DFT results

With DD-r2SCANH with spin-orbit coupling, we obtain for Rb3Cu3As2 [R-3m] an E_g^dir − E_g (DD-r2SCANH) of 0.00 eV. Calculations on CaSiN2 [I-42d] with r²SCAN yield a cell volume per atom of 12.0 Å³ per atom. Measurements on CaSiN2 (Pbca) find a volume of 12.11 Å³/atom (150 K, diffraction). Calculations on orthorhombic Ba2ZnAs2 [Ibam] with an independent-particle absorption spectrum (r2SCAN+rVV10, shifted to HSE06's gap) yield an independent-particle electronic dielectric constant of 9.16, a spread in the absorption edge across light polarizations of 0.13 eV and a calculated offset of the absorption edge above E_g of 0.23 eV. With r2SCAN+rVV10, we obtain for monoclinic NaAuTe [P2_1/m] a cell volume per atom of 28.4 Å³ per atom. As measured, NaAuTe (P63/mmc) has a volume of 25.54 Å³/atom (diffraction).